First-principles data

## C6H18B3Cl6N3Ge3 [R3c]
SevenNet-0+D3(BJ) (machine-learned potential) results
bulk modulus K: 13 GPa

## BaAl2HfO6 [P4/mmm]
evGW0@r²SCAN results
calculated E_gap: 3.80 eV

## AgCo4Ni3 [P3m1], ε_biax = -2.25% in the (0001) plane
HSE06 results
remark: doubtful: the run may have ended in a false, metastable or unconverged electronic or spin state
DOS within ~0.2 eV of EF: 0.256 states/eV per atom
spin polarisation in the vicinity of the Fermi level: -18.79 %
largest atomic spin magnetic moment: 2.143 μB

## Li2TeF6 [P-31m], P-31m ordering, 67% unlike pairs
r²SCAN results
volume per atom: 11.3 Å³ per atom

## Ti5Al4 [P63/mcm]
HSE06 results
volume per atom: 16.0 Å³ per atom

## Ga2As2Se3Te3 [P2/m], +0.5% uniaxial deformation along [010]
r²SCAN+SOC results
DOS within ~0.2 eV of EF: 0.329 states/eV per atom

## RuCo3Ni4Ge4 [P3m1]
mBEEF results
calculated E_gap: 0.00 eV

## AuAlGeSe4 [I-4], at the lattice parameters of AuAlSiSe4
PBEsol results
elastic Debye temperature θD: 216.1 K

## SnPt2S4Se2 [P3m1], ε_biax = -0.75% in the (0001) plane
r²SCAN+D3(BJ) results
E_strained − E_unstrained: 1.405 meV/atom
⟨σ∥⟩ (tension positive): -1.438 GPa

## TaNbNi2Si2 [Pmn2_1]
r²SCAN results
a: 3.669 Å
length of lattice vector b: 6.196 Å
length of lattice vector c: 7.030 Å
mass per unit volume: 9.298 g/cm^3
average nearest-neighbor distance: 2.396 Å
shortest Si–neighbor distance in the first coordination shell: 2.278 Å

## NbWCN [Pm], -1% biaxial strain in the (001) plane
PBEsol results
DOS within ~0.2 eV of EF: 0.290 states/eV per atom

## Ba2Sr2Se3Te [Pmmm], ε_biax = -1% in the (001) plane
HSE06 results
distance from Ba to its farthest first-shell neighbor: 3.382 Å
strain along the (001) plane normal: 0.685 %

## Ta7Ir [Pm-3]
r²SCAN+rVV10 results
calculated E_gap: 0.00 eV

## ZrS [P4/nmm]
GFN1-xTB (tight binding) results
volume per atom: 20.1 Å³ per atom
experimental value: volume 19.88 Å³/atom (diffraction)

## BaCaAl2O5 [Cm], at the lattice parameters of SrCaAl2O5
r²SCAN results
electron effective mass: 0.56 m_e

## MnFe5Co6 [Cmmm]
PBEsol results
remark: doubtful
net magnetic moment μ: 1.28 μB per atom